First-principles data

IrRhCdGa [F-43m] by DFT-PBEsol -> elastic tensor component C44 71.91 GPa, ν (Hill average) 0.360, polycrystalline longitudinal sound velocity 4.641 km s⁻¹, transverse sound velocity v_t of the polycrystalline aggregate 2.171 km s⁻¹, θ_D from the mean sound velocity 296.5 K
Zn6SSeTe4 [P3m1] by Stillinger-Weber (force field) -> elastic tensor component C44 24.74 GPa, ν (Hill average) 0.326, polycrystalline longitudinal sound velocity 4.617 km s⁻¹, transverse sound velocity v_t of the polycrystalline aggregate 2.348 km s⁻¹, θ_D from the mean sound velocity 264.5 K
Ag4P2Sr [R-3m] by HISS -> elastic tensor component C44 25.71 GPa, ν (Hill average) 0.320, polycrystalline longitudinal sound velocity 3.983 km s⁻¹, transverse sound velocity v_t of the polycrystalline aggregate 2.050 km s⁻¹, θ_D from the mean sound velocity 252.1 K
AsBa3Cl3 [Pm-3m] by DFT-PBEsol -> elastic tensor component C44 10.66 GPa, ν (Hill average) 0.265, polycrystalline longitudinal sound velocity 3.736 km s⁻¹, transverse sound velocity v_t of the polycrystalline aggregate 2.114 km s⁻¹, θ_D from the mean sound velocity 210.3 K
AgTaZn2 [P4mm] by PET-OMat-S (machine-learned potential) -> elastic tensor component C44 76.01 GPa, ν (Hill average) 0.328, polycrystalline longitudinal sound velocity 3.971 km s⁻¹, transverse sound velocity v_t of the polycrystalline aggregate 2.009 km s⁻¹, θ_D from the mean sound velocity 265.5 K
kesterite Ag2CdS4Sn by PET-OMat-S (machine-learned potential) -> elastic tensor component C44 20.67 GPa, ν (Hill average) 0.366, polycrystalline longitudinal sound velocity 3.838 km s⁻¹, transverse sound velocity v_t of the polycrystalline aggregate 1.767 km s⁻¹, θ_D from the mean sound velocity 202.0 K
BrCd4IN2 [R-3m] by DFT-PBEsol -> elastic tensor component C44 12.03 GPa, ν (Hill average) 0.361, polycrystalline longitudinal sound velocity 3.773 km s⁻¹, transverse sound velocity v_t of the polycrystalline aggregate 1.761 km s⁻¹, θ_D from the mean sound velocity 220.8 K
BiCuGeTe [R3m] by SevenNet-0 (machine-learned potential) -> elastic tensor component C44 5.44 GPa, ν (Hill average) 0.416, polycrystalline longitudinal sound velocity 2.942 km s⁻¹, transverse sound velocity v_t of the polycrystalline aggregate 1.113 km s⁻¹, θ_D from the mean sound velocity 121.2 K
B2 CdSr by DFT-PBEsol -> elastic tensor component C44 23.48 GPa, ν (Hill average) 0.241, polycrystalline longitudinal sound velocity 3.150 km s⁻¹, transverse sound velocity v_t of the polycrystalline aggregate 1.839 km s⁻¹, θ_D from the mean sound velocity 192.5 K
Hg3S4Zn [R3m] by Stillinger-Weber (force field) -> elastic tensor component C44 23.27 GPa, ν (Hill average) 0.348, polycrystalline longitudinal sound velocity 4.046 km s⁻¹, transverse sound velocity v_t of the polycrystalline aggregate 1.955 km s⁻¹, θ_D from the mean sound velocity 227.8 K
HfScAg8 [P4/m] by MACE-MPA-0 (machine-learned potential) -> elastic tensor component C44 46.75 GPa, ν (Hill average) 0.354, polycrystalline longitudinal sound velocity 3.732 km s⁻¹, transverse sound velocity v_t of the polycrystalline aggregate 1.774 km s⁻¹, θ_D from the mean sound velocity 225.7 K
CF2La2 [P-3m1] by PET-MAD-S 1.6 (machine-learned potential) -> elastic tensor component C44 50.80 GPa, ν (Hill average) 0.298, polycrystalline longitudinal sound velocity 5.014 km s⁻¹, transverse sound velocity v_t of the polycrystalline aggregate 2.691 km s⁻¹, θ_D from the mean sound velocity 340.9 K
GeZr2 [I4/mcm] by PET-OMat-S (machine-learned potential) -> elastic tensor component C44 96.50 GPa, ν (Hill average) 0.216, polycrystalline longitudinal sound velocity 5.748 km s⁻¹, transverse sound velocity v_t of the polycrystalline aggregate 3.460 km s⁻¹, θ_D from the mean sound velocity 418.9 K
RuYZn [P-6m2] by PET-OMAD-S (machine-learned potential) -> elastic tensor component C44 39.43 GPa, ν (Hill average) 0.349, polycrystalline longitudinal sound velocity 4.461 km s⁻¹, transverse sound velocity v_t of the polycrystalline aggregate 2.147 km s⁻¹, θ_D from the mean sound velocity 270.9 K
MoNiRh [P63/mmc] by PET-OMat-S (machine-learned potential) -> elastic tensor component C44 26.68 GPa, ν (Hill average) 0.425, polycrystalline longitudinal sound velocity 5.248 km s⁻¹, transverse sound velocity v_t of the polycrystalline aggregate 1.899 km s⁻¹, θ_D from the mean sound velocity 269.5 K
Ag4Al2La [I4/mmm] by PET-OMat-S (machine-learned potential) -> elastic tensor component C44 28.05 GPa, ν (Hill average) 0.345, polycrystalline longitudinal sound velocity 3.929 km s⁻¹, transverse sound velocity v_t of the polycrystalline aggregate 1.909 km s⁻¹, θ_D from the mean sound velocity 236.6 K
CsInSe2 [I-4m2] by MACE-MPA-0 (machine-learned potential) -> elastic tensor component C44 12.58 GPa, ν (Hill average) 0.293, polycrystalline longitudinal sound velocity 2.823 km s⁻¹, transverse sound velocity v_t of the polycrystalline aggregate 1.526 km s⁻¹, θ_D from the mean sound velocity 155.5 K
Ga4AlAs3Sb2 [R3m] by PET-MAD-S 1.6 (machine-learned potential) -> elastic tensor component C44 32.79 GPa, ν (Hill average) 0.245, Vickers hardness (empirical model) 5.458 GPa, polycrystalline longitudinal sound velocity 4.580 km s⁻¹, transverse sound velocity v_t of the polycrystalline aggregate 2.663 km s⁻¹, θ_D from the mean sound velocity 299.9 K
SrAgAs [P63/mmc] by PET-OMAD-S (machine-learned potential) -> elastic tensor component C44 29.00 GPa, ν (Hill average) 0.245, polycrystalline longitudinal sound velocity 3.944 km s⁻¹, transverse sound velocity v_t of the polycrystalline aggregate 2.293 km s⁻¹, θ_D from the mean sound velocity 262.2 K [observed: Debye temperature = 220 K (single crystal, calorimetric, low-temperature Cp/T fit with T^3 and T^5 terms)]
Ti2Ru3In [P4/mmm] by PET-MAD-S 1.6 (machine-learned potential) -> elastic tensor component C44 65.66 GPa, ν (Hill average) 0.281, polycrystalline longitudinal sound velocity 5.645 km s⁻¹, transverse sound velocity v_t of the polycrystalline aggregate 3.113 km s⁻¹, θ_D from the mean sound velocity 416.6 K
As2In5P3 [R3m] by GFN1-xTB (tight binding) -> elastic tensor component C44 14.95 GPa, ν (Hill average) 0.364, Vickers hardness (empirical model) 2.753 GPa, polycrystalline longitudinal sound velocity 4.132 km s⁻¹, transverse sound velocity v_t of the polycrystalline aggregate 1.909 km s⁻¹, θ_D from the mean sound velocity 213.1 K
BeAg2TiSe4 [I-4] by PET-OMat-S (machine-learned potential) -> elastic tensor component C44 15.30 GPa, ν (Hill average) 0.384, polycrystalline longitudinal sound velocity 3.779 km s⁻¹, transverse sound velocity v_t of the polycrystalline aggregate 1.639 km s⁻¹, θ_D from the mean sound velocity 191.7 K
CuHfInNi [F-43m] by HISS+SOC -> elastic tensor component C44 94.50 GPa, ν (Hill average) 0.303, polycrystalline longitudinal sound velocity 4.633 km s⁻¹, transverse sound velocity v_t of the polycrystalline aggregate 2.464 km s⁻¹, θ_D from the mean sound velocity 328.7 K
Al2BaTe4 [I422] by PET-OMAD-S (machine-learned potential) -> elastic tensor component C44 17.37 GPa, ν (Hill average) 0.237, polycrystalline longitudinal sound velocity 3.010 km s⁻¹, transverse sound velocity v_t of the polycrystalline aggregate 1.766 km s⁻¹, θ_D from the mean sound velocity 179.8 K